As measured, WO3 (P21/c) has a volume of 13.24 Å³/atom (diffraction). hexagonal WO3 (space group P63/m, No. 176) was studied in r2SCAN+U, where its volume equals 15 Å³/atom.
cubic Ba2CuBi (space group Fm-3m, No. 225) (carriers: electrons) was studied in a thermal average over PBEsol's bands (fitted to HSE06's), where its electrons' conductivity mass on HSE06's bands equals 0.172 mₑ.